DFT results

Crystal & Symmetry & Theory & Remark & Result & experiment \\
\hline
CuAu-I-type MnPt & - & optB86b-vdW & in its own antiferromagnetic order & net magnetization 0.00 μB/atom & - \\
layered perovskite Sr₂TiO₄ & - & rev-vdW-DF2 & without LO-TO splitting & highest optical phonon frequency at Γ 550 1/cm & highest zone-centre phonon 578 cm⁻¹ (powder, Raman) \\
cubic BaF2 & Fm-3m & PBE0 & - & B0 58 GPa & bulk modulus 58.12 GPa (298 K, ultrasonic pulse superposition) \\
orthorhombic KGaSnSe₄ & I222 & r2SCAN0 & - & enthalpy of formation -0.90 eV atom⁻¹ & - \\
monoclinic Tl₂Hg₃Te₄ & C2/c & DFT (PBEsol) & - & V/N 31.1 A^3/atom & volume 31.42 Å³/atom (293 K, diffraction) \\
sylvanite (AgAuTe₄) & - & HSE06 hybrid DFT & - & lattice parameter a 9.018 Å; cell parameter along the b axis 4.657 Å; unit cell dimension c 10.143 Å; β angle 123.80 ° & b = 4.478 Å (X-ray structure refinement, on the paper's own axes) \\
tongbaite (Cr₃C₂) & - & PBE0 & in its own antiferromagnetic order & net magnetization 0.00 μB/atom & - \\
Pd3Pb & Pm-3m & MACE-MPA-0 (a learned potential that was trained on PBE), at its own relaxed structure and not DFT's & - & V/N 17.5 A^3/atom & volume 16.16 Å³/atom (diffraction) \\
zinc-blende GaAs & F-43m & optB88-vdW & - & elastic stiffness c33 98.6 GPa; elastic stiffness c44 51.2 GPa; elastic stiffness c66 51.2 GPa & C44 59.9 GPa (zincblende, 300 K) \\
hexagonal Li₃N & P6/mmm & HSE06 hybrid DFT & - & computed E_gap 2.04 eV & band gap 2.2 eV (300 K) \\
cubic BN & F-43m & DFT (PBEsol) & - & lattice parameter a 3.606 Å & a = 3.616 Å (cubic, 300 K) \\
tetragonal LaOBr & P4/nmm & HSE06+D3 & - & V/N 20.4 A^3/atom & volume 21.31 Å³/atom (diffraction) \\